Simulation summary

When NiCo2Si2 (P3m1) is calculated with MACE-MPA-0 (machine-learned potential) (remark: without LO-TO splitting), the maximum zone-center phonon frequency (no LO-TO splitting) is 427 cm⁻¹.
We ran PBEsol on HfRuN2 (P-6m2, #187) and found that its average volume per atom is 10.7 Å3/atom.
When Hf4TiC5 (Immm) (-0.8% biaxial strain in the (100) plane) is calculated with r²SCAN, the D(E) averaged from about 0.2 eV below to about 0.2 eV above EF is 0.121 states/eV per atom, the strain energy Es is 2.901 meV atom⁻¹ and the mean in-plane stress (negative in compression) is -4.792 GPa.
When ordered LiCl0.5Br0.5 (P3m1, #156) is calculated with PBEsol, the formation enthalpy is -1.76 eV atom⁻¹.
We ran PBEsol on ordered Sn0.5Ge0.25Si0.25 (Pmm2, #25) (+3% biaxial strain in the (001) plane) and found that its a is 4.356 Å, its b lattice parameter is 4.414 Å, its c is 5.914 Å, its crystal density is 4.937 g/cm3, its ⟨dNN⟩ is 2.583 Å and its minimum first-shell distance around Sn is 2.627 Å.
When Co2Ni2Cu (R-3m) (+3% biaxial strain in the (0001) plane) is calculated with PET-OMat-S (machine-learned potential), the strain energy Es is 22.60 meV atom⁻¹ and the mean in-plane stress (negative in compression) is 10.26 GPa.
When GaBAsSb (P3m1, #156) is calculated with PET-MAD-S 1.6 (machine-learned potential) (remark: doubtful: it relaxed to a cell whose proportions differ from the given one's by over 8%), the stiffness matrix element C11 is 139.6 GPa, the stiffness matrix element C12 is 56.53 GPa, the stiffness matrix element C13 is 11.78 GPa, the stiffness matrix element C33 is 37.49 GPa and the stiffness matrix element C44 is -7.31 GPa.
When SrSi2 (P4_132, #213) is calculated with PBEsol, the average volume per atom is 22.8 Å3/atom. In experiments on SrSi2 (P4132), the volume is 23.26 Å³/atom (diffraction).